Calculated properties

Task: estimate the HSE06 result for GaZn2MgN3 in Cm.
Answer: calculated Eg (direct) 1.87 eV

Task: estimate the r²SCAN result for GaTiN in P3m1.
Answer: heat of formation -0.8 eV atom⁻¹

Q: What does r²SCAN give for Cr2BaO4 in Fd-3m?
A: The ρ is 5.46 g/cm^3, the signed distance to the hull of all other phases (positive above) is 218 meV/atom and the cohesive energy (E_coh) is 5.31 eV atom⁻¹.
As measured, Cr2BaO4 (orthorhombic) has a density of 4.9 g/cm³.

Task: estimate the r2SCAN+rVV10 result for In2ZnP2Te in P-3m1.
Answer: ρ 5.08 g/cm^3, signed distance to the hull of all other phases (positive above) 90 meV/atom and cohesive energy (E_coh) 3.08 eV atom⁻¹

Task: estimate the r2SCAN+D4 result for Sb in R-3m.
Answer: atomic volume 33 Å3/atom
When Sb (Pm-3m) is measured, the volume is 31.55 Å³/atom (diffraction).

Task: estimate the r²SCAN result for Ca2C2O6 in C2/m.
Answer: atomic volume 12 Å3/atom
In the lab, Ca2C2O6 (R-3c) shows a volume of 12.25 Å³/atom (295 K, diffraction).

Task: estimate the r²SCAN result for Cr4BaO6 in P4/mmm.
Answer: ρ 5.89 g/cm^3, signed distance to the hull of all other phases (positive above) 167 meV/atom, cohesive energy (E_coh) 5.25 eV atom⁻¹ and Fermi-level density of states 0.47 per eV per atom

Q: What does r²SCAN give for ZnGeC in P-3?
A: The atomic volume is 16 Å3/atom.